crystal; symmetry; case; functional; remark; result; experiment
CsSbP₂S₆; P3, No. 143; -; an independent-particle absorption spectrum (r2SCAN+rVV10, shifted to HSE06's gap); by direct transitions alone, 0.45 eV above the indirect gap; absorption onset (α = 1 μm⁻¹) 2.94 eV; -
monoclinic ZnSiO₃ pyroxene; -; -; r2SCAN meta-GGA; without LO-TO splitting; highest-frequency Γ mode without LO–TO splitting 1067 1/cm; -
EuTiO₃; Pm3̄m, No. 221; -; r2SCAN meta-GGA; -; atomic volume 11.8 Å^3/atom; volume = 11.91 Å³/atom (diffraction)
Li₄Ag₂Te₃; P3̄m1, No. 164; -; r2SCAN+D4; -; "elastic shear modulus 17 GPa; modulus of elasticity in tension 44 GPa"; -
Li₂Zn₂InGaP₄; Pmm2, No. 25; temperature: 300; r2SCAN meta-GGA; -; lattice thermal conductivity along the c axis at 300 K (BTE, r2SCAN) 8.40 W m-1 K-1; -
Mg2HgTe3; I-4m2; -; HSE06 with spin-orbit coupling where it matters, over all directions; -; electron band mass 0.15 mₑ; -
Hf₂NbHgB₄; R3̄m, No. 166; -; r2SCAN meta-GGA; -; ΔHf -0.76 eV per atom; -
Ta₇Fe₁₇Ga₈; I4mm, No. 107; -; r2SCAN meta-GGA; -; calculated VBM–CBM gap 0.00 eV; -
Ag₂BeSiTeSe₃; P1, No. 1; -; r2SCAN meta-GGA; -; "ρ 5.40 g/cm³; atomisation energy per atom 3.41 eV per atom"; -
TaNbO₂I₄; P1, No. 1; -; DD-r2SCANH with spin-orbit coupling; -; offset of the lowest direct gap above the band gap computed with DD-r²SCANH 0.09 eV; -
Dy₉S₈F₁₁; P6₃/mmc, No. 194; -; r2SCAN+rVV10; -; bulk modulus K 121 GPa; -
SbPo₂Te₂; R3̄m, No. 166; -; rev-vdW-DF2; -; ΔHf -0.02 eV per atom; -
Mo₄TcSiB₂; I4/mcm, No. 140; -; r2SCAN meta-GGA; -; bulk modulus K 293 GPa; -
(001)-oriented orthorhombic LaInO₃ surface; Pnma, No. 62; -; r2SCAN meta-GGA; -; specific surface energy 1.23 J/m²; -
(101̄1)-oriented AgZn₃ surface; R3̄m, No. 166; -; r2SCAN meta-GGA; -; vacuum work function 4.48 eV; -
ZnBe₂Se₃; Cc, No. 9; -; r2SCAN+rVV10; -; "elastic shear modulus 46 GPa; modulus of elasticity in tension 114 GPa"; -
PbSnPoTe; R3m, No. 160; temperature: 300, bands: hse06, doping: 20; r2SCAN's bands fitted to HSE06's (with spin-orbit coupling); -; bandgap of the input band structure (HSE06 with spin-orbit coupling, negative if the bands overlap) -0.09 eV; -
YScSi₂O₄N₂; Pbca, No. 61; -; r2SCAN meta-GGA; -; ΔHf -2.85 eV per atom; -
Ir₃Sn₂Ge; P6̄2m, No. 189; -; r2SCAN meta-GGA; -; "elastic shear modulus 84 GPa; modulus of elasticity in tension 219 GPa"; -
BaNiO₃; P6₃cm, No. 185; temperature: 300; r2SCAN meta-GGA; -; "r2SCAN Boltzmann-transport lattice thermal conductivity κl along the best-conducting direction at 300 K 37.37 W m-1 K-1; direction-averaged phonon thermal conductivity of the isotopically pure crystal at 300 K from the Boltzmann transport equation with r2SCAN 15.98 W m-1 K-1; r2SCAN BTE 4ph share of heat-carrying phonon scattering at T = 300 K 10.6 %; Λ50 at 300 K (phonon BTE, r2SCAN) 20.6 nm; BTE-calculated LTC along the a axis at 300 K using r2SCAN 2.77 W m-1 K-1; lattice thermal conductivity along the b axis at 300 K (BTE, r2SCAN) 2.77 W m-1 K-1"; -
(102̄)-oriented InAl₄N₅ surface; P2₁, No. 4; -; r2SCAN+rVV10; -; specific surface energy 2.44 J/m²; -
LiAlP₂S₆; P3̄1c, No. 163; -; r2SCAN+rVV10, at 300 K with vibrations; -; vibrationally corrected r²SCAN volume at 300 K 19.94 Å^3/atom; -
WBO₃; C2/c, No. 15; -; r2SCAN meta-GGA; -; bulk modulus K 303 GPa; -
Mn2TiO6; C2/m; -; r2SCAN meta-GGA; -; calculated direct band gap 1.54 eV; -